With DFT-PBEsol, we obtain for tetragonal Zn2SiO4 [#121] a cell volume per atom of 12 A^3/atom. As measured, Zn2SiO4 (R-3) has a volume of 12.42 Å³/atom (diffraction).

With DFT-PBEsol, we obtain for Rh3BSn [P4/mbm] a cell volume per atom of 14 A^3/atom.

With MACE-MPA-0 (machine-learned potential), we obtain for RbSbO2 [C2/c] a cell volume per atom of 22 A^3/atom.

With PET-OMAD-S (machine-learned potential), we obtain for Rb2NbI6 [Fm-3m] a cell volume per atom of 39 A^3/atom.

Calculations on monoclinic FeRu3P4 [#5] with hybrid DFT (HSE06) yield a cell volume per atom of 13 A^3/atom.

With DFT-PBEsol, we obtain for tetragonal ZrO2 [#137] a cell volume per atom of 11 A^3/atom. In experiments on ZrO2 (P42/nmc), the volume is 11.16 Å³/atom (diffraction).

Calculations on monoclinic Na2YInSe4 [#10] with PET-OMat-S (machine-learned potential) yield a cell volume per atom of 26 A^3/atom.

With hybrid DFT (HSE06), we obtain for orthorhombic YLuCu2C2 [#69] a cell volume per atom of 16 A^3/atom.

With PET-OMAD-S (machine-learned potential), we obtain for fcc Zr a cell volume per atom of 22 A^3/atom. In the lab, Zr (Im-3m) shows a volume of 23.72 Å³/atom (diffraction).

Calculations on monoclinic Y2PdGa2 [#12] with PET-OMat-S (machine-learned potential) yield a cell volume per atom of 22 A^3/atom.

With DFT-PBEsol, we obtain for monoclinic Y2ScZr3N6 [#12] a cell volume per atom of 12 A^3/atom.

With PET-MAD-S 1.6 (machine-learned potential), we obtain for Cd4SnGe3As8 [C2] a cell volume per atom of 26 A^3/atom.

Calculations on monoclinic SrLaF5 [#15] with hybrid DFT (HSE06) yield a cell volume per atom of 15 A^3/atom.

With PET-OMAD-S+D3(BJ) (machine-learned potential), we obtain for orthorhombic Mg2GaBiN4 [#26] a cell volume per atom of 13 A^3/atom.

Calculations on CsCrTe2 [C2/m] with rMS-RPBEl yield a cell volume per atom of 34 A^3/atom.

With DFT (r2SCAN), we obtain for orthorhombic Zr2NbCo4Ge4 [#44] a cell volume per atom of 14 A^3/atom.